First-principles data

compound & symmetry & case & functional & remark & result & experiment \\
\hline
Ta$_{2}$NbN$_{3}$ & P$\bar{6}$2m & +4.5% shear strain between [1-100] and [11-20] & WC & - & density of states within about 0.2 eV of the Fermi energy 0.131 states/eV per atom & - \\
silver indium telluride (AgInTe$_{2}$) & R3m & - & GGA-PBE & - & mean atomic volume 35.4 A^3/atom & AgInTe2 (I-42d): volume 33.02 Å³/atom (diffraction) \\
Mn$_{2}$IrCo & C2/m & at 5 GPa & GGA-PBEsol & not the ground state & magnetization M 0.19 Bohr magnetons per atom & - \\
TiPt$_{3}$Si$_{4}$ & Pm & - & GGA-PBEsol & - & density of states within about 0.2 eV of the Fermi energy 0.574 states/eV per atom & - \\
Ru$_{3}$Pd$_{2}$Ge$_{2}$Si$_{3}$ & Cmmm & - & r2SCAN+D3(BJ) & - & E$_{form}$ -0.32 eV per atom & - \\
LuMn$_{2}$Sb$_{2}$ & P$\bar{3}$m1 & - & r²SCAN & - & density of states within about 0.2 eV of the Fermi energy 0.499 states/eV per atom; highest spin magnetic moment among all atomic sites 3.866 Bohr magnetons & - \\
Sc4N3F3 & C2 & - & GGA-PBE & - & mean atomic volume 13.1 A^3/atom & - \\
GeSi$_{3}$O$_{8}$ & P312 & - & rigid-ion Morse (force field) & - & mean atomic volume 17.6 A^3/atom & - \\
YScGe & I4/mmm & - & PET-OMat-S (machine-learned potential) & - & frequency of the lowest Γ-point optical mode (negative values denote imaginary frequencies) 94.36 cm^-1 & - \\
AuCl & - & sheet, -0.5% biaxial strain in its plane & WC & - & reciprocal of the direction-averaged inverse hole effective mass 0.555 m₀ & - \\
NbMo & Cmmm & +3% biaxial strain in the (100) plane, other dimensions held & GGA-PBEsol & without LO-TO splitting & highest Γ-point phonon frequency 215 cm^-1 & - \\
zinc-blende cadmium sulfide & F$\bar{4}$3m & -3% biaxial strain in the (001) plane & GGA-PBE & - & calculated energy gap 0.99 eV & unstrained CdS (sphalerite, F-43m): band gap 2.42 eV (298 K) \\